PET-OMat-S (machine-learned potential) predicts that TaHfSi8C10 (Cm) (remark: without LO-TO splitting) has a highest-frequency Γ mode without LO–TO splitting of 828 cm⁻¹.
rev-vdW-DF2 predicts that Sn2SH2 (C2/m) (remark: without LO-TO splitting) has a highest-frequency Γ mode without LO–TO splitting of 1244 cm⁻¹.
MACE-MPA-0+D3(BJ) (machine-learned potential) predicts that ordered Hg0.5Zn0.5Te (P-4m2) (cell parameters taken from CdZnTe2) (remark: without LO-TO splitting) has a highest-frequency Γ mode without LO–TO splitting of 168 cm⁻¹.
r2SCAN meta-GGA gives GaScCu2O4 (P-3m1) (remark: without LO-TO splitting) a highest-frequency Γ mode without LO–TO splitting of 756 cm⁻¹.
DFT (PBEsol) gives V2C (Fd-3m) (remark: without LO-TO splitting) a highest-frequency Γ mode without LO–TO splitting of 759 cm⁻¹.
MACE-MPA-0 (machine-learned potential) predicts that TaTiCN (P4/mmm) (remark: without LO-TO splitting) has a highest-frequency Γ mode without LO–TO splitting of 475 cm⁻¹.
DFT (PBE) predicts that InLiTe2 (R3m) (remark: without LO-TO splitting) has a highest-frequency Γ mode without LO–TO splitting of 342 cm⁻¹.
DFT (PBEsol) gives ordered Ga0.125Al0.875As (P-4m2) ((001) biaxial strain, ε = +3%) (remark: without LO-TO splitting) a highest-frequency Γ mode without LO–TO splitting of 369 cm⁻¹.
MACE-MPA-0 (machine-learned potential) gives HfZr2VN4 (P4mm) (remark: without LO-TO splitting) a highest-frequency Γ mode without LO–TO splitting of 593 cm⁻¹.
EAM (force field) gives TaTi (Cmmm) ((001) plane strained biaxially by +3%, remaining dimensions unchanged) (remark: without LO-TO splitting) a highest-frequency Γ mode without LO–TO splitting of 225 cm⁻¹.
MACE-MPA-0 (machine-learned potential) predicts that ZrGeN2 (P4/mmm) (remark: without LO-TO splitting) has a highest-frequency Γ mode without LO–TO splitting of 338 cm⁻¹.
DFT (PBE) predicts that Hf3Ge3N8 (R3) (remark: without LO-TO splitting) has a highest-frequency Γ mode without LO–TO splitting of 804 cm⁻¹.
DFT (PBEsol) gives CdZn3SO3 (Pm) (+0.75% biaxial strain in the (001) plane) (remark: without LO-TO splitting) a highest-frequency Γ mode without LO–TO splitting of 527 cm⁻¹.
DFT-LDA predicts that D019 YAl3 (P63/mmc) (-2.4% biaxial strain in the (0001) plane) (remark: without LO-TO splitting) has a highest-frequency Γ mode without LO–TO splitting of 323 cm⁻¹.
r2SCAN meta-GGA predicts that B1 InN (uniaxially strained by +1.5% along [001]) (remark: without LO-TO splitting) has a highest-frequency Γ mode without LO–TO splitting of 302 cm⁻¹. In experiments on InN (F-43m), the highest zone-centre phonon is 457 cm⁻¹ (film, Raman scattering).
DFT (PBE) predicts that AlInO3 (R3c) (cell parameters taken from GaAlO3) (remark: without LO-TO splitting) has a highest-frequency Γ mode without LO–TO splitting of 783 cm⁻¹.
PBE+D4 predicts that Ga2TeSe (R3m) (remark: without LO-TO splitting) has a highest-frequency Γ mode without LO–TO splitting of 290 cm⁻¹.
SevenNet-0 (machine-learned potential) predicts that Zn4SnSiO8 (C2/m) (remark: without LO-TO splitting) has a highest-frequency Γ mode without LO–TO splitting of 641 cm⁻¹.
PBE+D3 predicts that BiSbS3 (R3m) (remark: without LO-TO splitting) has a highest-frequency Γ mode without LO–TO splitting of 274 cm⁻¹.
DFT-LDA gives SnNiZr half-Heusler ((001) plane strained biaxially by +2%, remaining dimensions unchanged) (remark: without LO-TO splitting) a highest-frequency Γ mode without LO–TO splitting of 217 cm⁻¹.
Stillinger-Weber (force field) predicts that Cd6ZnS7 (I-4m2) (remark: without LO-TO splitting) has a highest-frequency Γ mode without LO–TO splitting of 435 cm⁻¹.
PET-MAD-S 1.6 (machine-learned potential) gives Ge2SnN4 (P21/m) (remark: without LO-TO splitting) a highest-frequency Γ mode without LO–TO splitting of 893 cm⁻¹.
PET-OMat-S (machine-learned potential) gives HfVS4 (P-4m2) (remark: without LO-TO splitting) a highest-frequency Γ mode without LO–TO splitting of 380 cm⁻¹.
r2SCAN meta-GGA predicts that SnSi7C8 (Pm) (remark: without LO-TO splitting) has a highest-frequency Γ mode without LO–TO splitting of 927 cm⁻¹.